First-principles data

orthorhombic YAgNi (Imma) by r²SCAN+rVV10 => density of states within about 0.2 eV of the Fermi level 0.622 states/eV per atom
orthorhombic ZnIn2 (Cmmm) by DFT (PBEsol) => density of states within about 0.2 eV of the Fermi level 0.417 states/eV per atom, Drude plasma energy (mean over directions) 10.40 eV, resistivity times mean free path, ρλ (mean over directions) 6.826 10⁻¹⁶ Ω m²
L12 HfIr3 by MS-B86bl => volume 15.0 Å³/atom; vs experiment: volume = 15.23 Å³/atom (diffraction)
Ga2Al2As3Bi (Cmm2) by DFT (PBEsol) => formation energy -0.21 eV/atom
monoclinic Cd5ZnTe3SSe2 (Cm) by PET-OMat-S (machine-learned potential) => formation energy -0.53 eV/atom
Pb3O4 (Pbam), -1.5% biaxial strain in the (100) plane by hybrid DFT (HSE06) => calculated smallest direct gap 2.518 eV
rhombohedral perovskite potassium metaniobate, +1% isotropic strain within the (0001) plane by DFT (r2SCAN) => energy relative to the unstrained cell 2.277 meV/atom, mean in-plane stress, positive in tension 2.748 GPa
rhombohedral NaGaIn2Cl6 (R-3) by optB88-vdW => volume 25.7 Å³/atom
Na2HfO3 (C2/c) by SevenNet-l3i5 (machine-learned potential) => lowest optical phonon at the zone centre (negative if imaginary) 90.03 cm⁻¹
tetragonal barium molybdate(VI), -0.75% isotropic strain within the (001) plane by TPSSh => calculated smallest direct gap 5.127 eV; vs experiment: unstrained BaMoO4 (scheelite, I41/a): optical gap = 4.47 eV (powder, ball-milled 30 min at 850 rpm, crystallite size 27 nm, UV-Vis absorption)
cubic Ca4Ni (Pm-3m) by HISS (remark: without LO-TO splitting) => highest zone-center phonon frequency 187 cm-1
rhombohedral CdHg3S4 (R3m), at a pressure of 0.5 GPa by DFT (r2SCAN) => lowest optical phonon at the zone centre (negative if imaginary) 19.26 cm⁻¹
trigonal AlB7N8 (P3m1), -0.5% isotropic strain within the (0001) plane by DFT (PBEsol) => energy relative to the unstrained cell 1.020 meV/atom, mean in-plane stress, positive in tension -4.659 GPa
Ta3Al5 (Cmmm) by DFT (r2SCAN) => volume 16.2 Å³/atom
cubic Y6Al2O (Fm-3m) by DFT (PBEsol) (remark: without LO-TO splitting) => highest zone-center phonon frequency 386 cm-1
CoNi3Mn2 (P2/m) by vdW-DF (remark: not the ground state; doubtful: it includes the strain energy of another functional's geometry) => formation energy 0.06 eV/atom